Calculated properties

Ti₂N₂O [C2/m, monoclinic], same cell size and shape as Zr₂N₂O by HSE06 hybrid DFT -> calculated smallest direct gap 2.182 eV
epsilon1-tricopper germanide [Pmmn, orthorhombic], +0.8% uniaxial deformation along [010] by r2SCAN meta-GGA -> lattice constant a 4.169 Å, lattice constant b 5.280 Å, lattice constant c 4.512 Å, density 8.804 g/cm³, mean distance to the nearest neighbour 2.568 Å, shortest distance from Ge to its first shell of neighbours 2.565 Å [expt.: Cu3Ge (Pmmn): a = 4.2 Å (on the paper's own axes)]
Hf₂CBi [P6₃/mmc, hexagonal] by DFT (PBEsol) -> volume 18 Å³/atom
C₄H₉P₇ [P2₁/m, monoclinic] by r2SCAN+D3(BJ) -> calculated band gap 1.6 eV
Ag₂BaNb₂O₇ (silver barium niobium oxide) [I4/mmm, tetragonal] by HSE06 hybrid DFT -> electron effective mass 0.60 m_e
ZrIr₃Ge₄ (zirconium iridium germanide) [Pm, monoclinic] by vdW-DF2 -> density of states within about 0.2 eV of the Fermi level 0.457 states/eV per atom
intermetallic UIr₃ [Pm3̄m, cubic] by TM -> volume 16 Å³/atom [expt.: volume = 16.28 Å³/atom (diffraction)]
TiSrN₂O₈ [C2/c, monoclinic] by r2SCAN meta-GGA (remark: doubtful) -> electron effective mass 2.85 m_e
Zn₂MgSeTe₂ [P3m1, trigonal] by DFT (PBEsol) -> calculated band gap 0.5 eV
PtCoPb₂O₆ (platinum cobalt lead oxide) [R3̄, rhombohedral] by PET-OMat-S (machine-learned potential) (remark: without LO-TO splitting) -> highest zone-center phonon 585 cm-1
Ga₃In₂P₄As [Cm, monoclinic], +2% uniaxial deformation along [100] by HSE06 hybrid DFT -> lattice constant a 13.56 Å, lattice constant b 3.987 Å, lattice constant c 9.858 Å, density 4.594 g/cm³, mean distance to the nearest neighbour 2.424 Å, shortest distance from Ga to its first shell of neighbours 2.363 Å
intermetallic Au₄Cu [I4/mmm, tetragonal] by MACE-MPA-0 (machine-learned potential) -> shear modulus (Hill average) 23.07 GPa, Young's modulus (Hill average) 65.43 GPa, Poisson's ratio (Hill average) 0.418, longitudinal speed of sound in a polycrystal 3.129 km/s, transverse speed of sound in a polycrystal 1.174 km/s, elastic Debye temperature 154.6 K
ZnCN₂ (zinc carbodiimide) [P6₃/mmc, hexagonal] by DFT (PBEsol) -> electron effective mass 0.46 m_e
Al₃BN₄ [R3m, rhombohedral] by revTPSS -> calculated smallest direct gap 3.696 eV
Ga [Fm-3m] by HSE06 hybrid DFT -> calculated band gap 0.0 eV [expt.: Ga (Cmce): band gap = 0 eV (a metal, no gap)]
La4PdO7 [C2/m], +1% uniaxial strain along [001] by HSE06 hybrid DFT -> lattice constant a 13.37 Å, lattice constant b 4.038 Å, lattice constant c 9.444 Å, density 6.933 g/cm³, mean distance to the nearest neighbour 2.232 Å, shortest distance from Pd to its first shell of neighbours 2.019 Å [expt.: La4PdO7 (C2/m): a = 13.469, b = 4.026, c = 9.448 Å (diffraction, on the paper's own axes)]
intermetallic PdAuAl₂ [P3̄m1, trigonal] by r2SCAN meta-GGA (remark: doubtful: two programs disagree under PBEsol) -> elastic constant C33 199.3 GPa
intermetallic MnNi₁₅ [Pm3̄m, cubic] by vdW-DF2 -> density of states within about 0.4 eV of the Fermi level 2.051 states/eV per atom, spin polarisation near the Fermi level -42.78 %, largest spin moment on one atom 3.323 μB
Sc₄GeTe₃ [Pm3̄m, cubic] by MACE-MPA-0 (machine-learned potential) -> longitudinal speed of sound in a polycrystal 4.560 km/s, transverse speed of sound in a polycrystal 2.651 km/s, elastic Debye temperature 301.8 K
V4RhPt [F-43m], +1.2% biaxial strain in the (001) plane by MS-B86bl -> density of states within about 0.2 eV of the Fermi level 0.833 states/eV per atom
Mg3MoN4 [Pmn21], -0.75% biaxial strain in the (010) plane by MS-B86bl (remark: doubtful) -> electron effective mass 2.04 m_e
C₁₀H₇N₃ [P1̄, triclinic], +2.4% (010) biaxial strain by PET-MAD-S 1.6+D3(BJ) (machine-learned potential) -> energy relative to the unstrained cell 0.623 meV/atom, mean in-plane stress, positive in tension 0.442 GPa
intermetallic CoNi₂Zn [P4/mmm, tetragonal] by PET-OMat-S (machine-learned potential) -> bulk modulus 173 GPa
NiO₂ (nickel(IV) oxide) [Fm3̄m, cubic] by RPA@r2SCAN -> energy relative to the P-3m1 structure 476.9 meV/atom